{"formula": "HfO₂", "sg": "Pca2₁", "case": "-0.75% uniaxial strain along [001]", "xc": "HLE16", "theoretical smallest direct gap [eV]": 4.588, "experiment": "unstrained HfO2 (monoclinic, P21/c): smallest direct gap 5.61 eV (powder, 300 K, diffuse reflectance)"}
{"formula": "Rb2ZnSnTe4", "sg": "I-42m", "case": "on the lattice of Rb2CdSnTe4", "xc": "M11", "theoretical smallest direct gap [eV]": 5.968}
{"formula": "AgZnNbO4", "sg": "I-4", "case": "+0.75% biaxial strain in the (001) plane", "xc": "hybrid DFT (HSE06)", "theoretical smallest direct gap [eV]": 4.400, "elastic strain energy [meV per atom]": 0.131, "half-trace of the in-plane stress tensor (compression negative) [GPa]": 0.272}
{"formula": "Cd₈SeS₃Te₄", "sg": "Pm", "case": "at 3 GPa", "xc": "mBEEF", "theoretical smallest direct gap [eV]": 0.639}
{"formula": "hexagonal LiIO₃", "case": "+2% uniaxial strain along [0001]", "xc": "HSE06@PBE", "theoretical smallest direct gap [eV]": 4.954}
{"formula": "C₂₀H₈S₂", "sg": "P2₁/c", "case": "at 1.5 GPa", "xc": "HSE06+D3(BJ)", "theoretical smallest direct gap [eV]": 2.442}
{"formula": "CaB₂O₄", "sg": "I4/m", "xc": "mTASK", "theoretical smallest direct gap [eV]": 8.302}
{"formula": "ZnAl₂O₄ spinel", "case": "+1% uniaxial strain along [110]", "xc": "LDA (VWN)", "theoretical smallest direct gap [eV]": 3.949}
{"formula": "Ga7AlTe3Se5", "sg": "P3m1", "case": "+1.5% biaxial strain in the (0001) plane", "xc": "MN15", "theoretical smallest direct gap [eV]": 2.237}
{"formula": "PbI₂", "case": "isolated sheet, -1% biaxial strain in its plane", "xc": "DFT (r2SCAN)", "theoretical smallest direct gap [eV]": 3.314}
{"formula": "Cs2KHSe2O8", "sg": "C2/m", "xc": "r2SCAN+D3(BJ)-ATM", "theoretical smallest direct gap [eV]": 4.854}
{"formula": "Mg₃Zn₃Se₄Te₂", "sg": "P3m1", "xc": "hybrid DFT (HSE06)", "theoretical smallest direct gap [eV]": 1.682, "reciprocal of the direction-averaged inverse hole effective mass [m₀]": 0.453}
{"formula": "SnSi₂O₆", "sg": "C222", "case": "at 5 GPa", "xc": "optB88-vdW", "theoretical smallest direct gap [eV]": 3.644}
{"formula": "CdGaAsSe", "sg": "R3m", "xc": "GW (G₀W₀@r2SCAN)", "theoretical smallest direct gap [eV]": 1.130}
{"formula": "MgAu₂F₁₂", "sg": "P4̄m2", "case": "at 2 GPa", "xc": "GLLB-SC", "theoretical smallest direct gap [eV]": 2.766}
{"formula": "orthorhombic tridymite (SiO₂)", "sg": "C222₁", "case": "+2% uniaxial strain along [100], other dimensions held", "xc": "hybrid DFT (HSE06)", "theoretical smallest direct gap [eV]": 7.365, "experiment": "unstrained SiO2 (P42/mnm): optical gap 8.75 eV (single crystal, 290 K, optical absorption threshold)"}
{"formula": "PSeSN₃Cl₂", "sg": "P1̄", "case": "on the lattice of VSeSN3Cl2", "xc": "hybrid DFT (HSE06)", "theoretical smallest direct gap [eV]": 0.988}
{"formula": "Ba₂AgLiTe₂F₂", "sg": "P4̄m2", "xc": "DFT (r2SCAN)", "theoretical smallest direct gap [eV]": 2.505}
{"formula": "Ge₃Cl₂Br₄", "sg": "P3̄m1", "xc": "DFT (LDA)", "theoretical smallest direct gap [eV]": 2.159}
{"formula": "PbAg2C2O6", "sg": "P-3", "case": "on the lattice of CaAg2C2O6", "xc": "hybrid DFT (HSE06)", "theoretical smallest direct gap [eV]": 4.293}
{"formula": "γ-Ba₄Ta₂O₉", "sg": "P6₃/m", "case": "+2.4% uniaxial strain along [1-100], other dimensions held", "xc": "hybrid DFT (HSE06)", "theoretical smallest direct gap [eV]": 5.595, "elastic strain energy [meV per atom]": 4.180, "uniaxial tensile stress (negative in compression) [GPa]": 3.265}
{"formula": "Mg₂SiO₄", "sg": "P3̄m1", "case": "-2.25% uniaxial strain along [1-100], other dimensions held", "xc": "HSE12s", "theoretical smallest direct gap [eV]": 7.226, "median optical transition energy [eV]": 15.01, "experiment": "unstrained Mg2SiO4 (forsterite, Pnma): band gap 8.4 eV (single crystal)"}
{"formula": "AlGaV₂O₈", "sg": "P1̄", "xc": "M05-2X", "theoretical smallest direct gap [eV]": 6.716}
{"formula": "BiSF", "sg": "P3m1", "xc": "BLYP+D3", "theoretical smallest direct gap [eV]": 1.455}
{"formula": "scheelite LiLuF₄", "case": "started as I41/a", "xc": "HSE06@PBE", "theoretical smallest direct gap [eV]": 10.29, "experiment": "band gap 11.0 eV (scheelite)"}
{"formula": "BiInO₃", "sg": "Pnma", "xc": "DFT (r2SCAN)", "theoretical smallest direct gap [eV]": 3.098}
{"formula": "SnO", "sg": "I4/m", "case": "-2.4% biaxial strain in the (100) plane", "xc": "hybrid DFT (HSE06)", "theoretical smallest direct gap [eV]": 1.569, "experiment": "unstrained SnO (P4/nmm): smallest direct gap 2.5 eV"}
{"formula": "NaAgI₆", "sg": "P1̄", "case": "-0.75% biaxial strain in the (001) plane", "xc": "hybrid DFT (HSE06)", "theoretical smallest direct gap [eV]": 0.870, "elastic strain energy [meV per atom]": 0.198, "half-trace of the in-plane stress tensor (compression negative) [GPa]": -0.092}
{"formula": "C₈H₇BrO₂", "sg": "P1̄", "xc": "DFT (LDA)", "theoretical smallest direct gap [eV]": 2.353}
{"formula": "C₁₂H₁₂N₂Te₂", "sg": "P1̄", "case": "at 3 GPa", "xc": "mBEEF", "theoretical smallest direct gap [eV]": 1.577}
{"formula": "CaPbSeO6", "sg": "P312", "xc": "TASK", "theoretical smallest direct gap [eV]": 2.863}
{"formula": "Ag5F4I", "sg": "I4/m", "xc": "M08-SO", "theoretical smallest direct gap [eV]": 4.794}